Simulation summary

At the DFT-HSE06 level, Li3Ti3Ir3SnSi2 (Imm2) (+1.5% biaxial strain in the (100) plane) shows a calculated smallest direct gap of 1.841 eV, an energy relative to the unstrained cell of 6.882 meV/atom and a mean in-plane stress, positive in tension of 5.167 GPa.

According to rVV10, SnMgTe₂ (P3m1) (remark: doubtful: the gap is so narrow that the bands may be crossed or inverted) has a calculated smallest direct gap of 0.276 eV.

According to revPBE0, Ga2AlNP2 (Imm2) (-2% biaxial strain in the (001) plane) has a calculated smallest direct gap of 1.697 eV.

According to r2SCAN+SOC, Cu₄Zr₂Se₃S₃ (Cm) (-4.5% biaxial strain in the (001) plane) has a calculated smallest direct gap of 0.413 eV.

At the optPBE-vdW level, 2H-SnS₂ (-3% uniaxial strain along [1-100], other dimensions held) shows a calculated smallest direct gap of 1.755 eV. In the lab, unstrained SnS2 (CdI2 type, P-3m1) shows a smallest direct gap of 2.88 eV (single crystal, forbidden direct transitions, optical absorption).

According to N12, elpasolite Cs₂NaLuBr₆ has a calculated smallest direct gap of 4.444 eV.

At the DFT-r2SCAN level, BeCdGeS3O (P1) (-2% biaxial strain in the (010) plane) shows a calculated smallest direct gap of 2.454 eV.

According to B3PW91, Na₄InI₅ (Immm) has a calculated smallest direct gap of 3.462 eV.

According to DFT-HSE06, ScB₄N₅ (I-4m2) has a calculated smallest direct gap of 2.044 eV.

At the DD-PBE0 level, ordered CaS₀.₅Se₀.₅ (R-3m) (+1.5% uniaxial strain along [0001], other dimensions held) shows a calculated smallest direct gap of 4.221 eV.

At the r2SCAN+D3(BJ)-ATM level, ramsdellite TiO2 (Pnma) (on the lattice of ZrO2) shows a calculated smallest direct gap of 3.287 eV. Measurements on unstrained TiO2 (anatase, I41/amd) find a smallest direct gap of 3.98 eV (experiment quoted from earlier work).

At the DFT (LDA) level, K₂CaCdBi₂ (P-4m2) (remark: doubtful: the gap is so narrow that the bands may be crossed or inverted) shows a calculated smallest direct gap of 0.073 eV.